First-principles data

Al2AsInP2 in I-4m2, ε_biax = +3% in the (001) plane by HSE06@PBE → calculated direct band gap 2.257 eV
CdCu2S2 in I4/mmm by r2SCAN+rVV10 → DOS within ~0.2 eV of EF 0.277 states/eV per atom
Al2N3Sc in I-4m2 by PET-OMAD-S (machine-learned potential) → formation energy per atom -1.49 eV/atom
3R-copper(I) aluminate by PBEsol+D3 → calculated direct band gap 2.596 eV
antifluorite disodium selenide by DFT (PBEsol) → calculated electronic band gap 1.99 eV
cadmium(II) sulfide in Cmc21 by DFT (PBE) → V/N 25.9 Å³ per atom [measured: CdS (F-43m): volume = 24.81 Å³/atom (diffraction)]
L10 CuNi by DFT (LDA) → V/N 10.4 Å³ per atom
GaN2Y in P3m1, ε_biax = -2.25% in the (11-20) plane by DFT (PBEsol) (remark: doubtful) → hole conductivity effective mass (directional harmonic mean) 2.177 m₀